Computed values

formula & symmetry & case & functional & result & expt. \\
\hline
trigonal HgO & P3$_{2}$21 & [0001] axis strained uniaxially by +2.4% & MACE-MPA-0+D3(BJ) (machine-learned potential) & atomic volume 17.0 Å3/atom & unstrained HgO (Imm2): volume 16.13 Å³/atom (diffraction) \\
orthorhombic V$_{4}$NiPd & Cmmm & - & PBEsol & frequency of the lowest Γ-point optical mode (negative values denote imaginary frequencies) 96.91 cm^-1 & - \\